[DFT-HSE06] ordered Si0.5Sn0.5 [P-3m1], (10-10)-oriented surface, film thickness: 14.7 Å, termination: H: valence band maximum below the vacuum level = 4.74 eV
[r2SCAN+D3(BJ)-ATM] NbMo3 [Fm-3m], (110)-oriented surface, 11.2 Å thick film (remark: doubtful): DOS within ~0.2 eV of EF = 0.707 states/eV per atom
[DFT-r2SCAN] Ti2NiAs [P2_1/m], (010)-oriented surface, 7.1 Å thick film: surface energy γ = 2.02 J/m2
[DFT-PBEsol] Nb3Mn8In [P3m1]: DOS within ~0.4 eV of EF = 1.250 states/eV per atom, near-EF spin polarization = 0.74 %, largest single-site spin moment (m_max) = 0.497 μ_B
[TASK] Re4CrSi3 [I4/mcm]: DOS within ~0.4 eV of EF = 0.700 states/eV per atom
[vdW-DF2] W3Ge [Pm-3n], point defect H_i^×, 32 atoms/cell: DOS within ~0.4 eV of EF = 0.474 states/eV per atom
[N12] RhSn2 [I4/mcm]: DOS within ~0.4 eV of EF = 0.384 states/eV per atom
[DFT-PBEsol] Mg6ZnGa [P4/mmm]: volumetric mass density = 2.939 g/cc, avg. NN distance rNN = 3.034 Å, average distance between Ga and its 12 nearest neighbours = 3.043 Å
[r2SCAN+rVV10] AlP3 [R-3m], (10-11)-oriented surface, 10.2 Å thick film: surface energy γ = 0.71 J/m2
[DFT-PBEsol] YNiGa2 [Cmcm], (001)-oriented surface, 13.1 Å thick film: work function = 4.19 eV
[HISS] D022 niobium trialuminide, point defect Sn_Al (site 1 of 2), substituted fraction x = 1/27: DOS within ~0.4 eV of EF = 0.097 states/eV per atom
[DFT (LDA)] AuCu2Ag4In2 [Cm]: formation energy from the elements = -0.02 eV atom⁻¹
[vdW-DF] Li2PdZnO4 [P2/m]: formation energy from the elements = -1.48 eV atom⁻¹
[DFT-r2SCAN] NaSr4B3N6 [Im-3m]: a = 7.536 Å [expt.: a = 7.568 Å (X-ray diffraction)]
[DFT-HSE06] Sr2NiO3Cl [P4/nmm] (remark: doubtful: it includes the strain energy of another functional's geometry): formation energy from the elements = -2.18 eV atom⁻¹
[DFT-r2SCAN] Ti2Pt2Cu2InAl [P-4m2], point defect Ti_Al^×, 32 atoms/cell: average displacement of first-nearest-neighbor atoms away from the defect site = 0.004 Å, largest displacement magnitude among host-lattice atoms = 0.131 Å
[DFT-r2SCAN] Mg3Zr2 [R-3m], point defect Ti_Zr, substituted fraction x = 1/14: substitutional energy = 0.14 eV
[r2SCAN+D3(BJ)+SOC] hexagonal tungsten carbide [P-6m2], point defect Se_C, substituted fraction x = 1/18 (remark: doubtful: it includes the strain energy of another functional's geometry): substitutional energy = 3.47 eV
[r2SCAN+D4] Ag2InBS4 [I-4], (100) surface, 5.5 Å film: CBM depth below vacuum = 4.29 eV
[DFT-r2SCAN] Sn6Te3Se2 [C2/m]: average volume per atom = 30.2 A^3/atom
[HSE03] Pd4SeS7 [P3m1]: theoretical band gap = 0.00 eV
[PET-OMat-S (machine-learned potential)] In2AlGaS4 [C2]: polycrystalline transverse sound velocity = 1.406 km/s, θD from elastic constants = 157.0 K
[vdW-DF-C09] HgZnTe2 [Pna21], (100) surface, 11.5 Å film: valence band maximum below the vacuum level = 5.17 eV
[PET-MAD-S 1.6 (machine-learned potential)] Ba2ZnIn [Fm-3m]: average volume per atom = 36.7 A^3/atom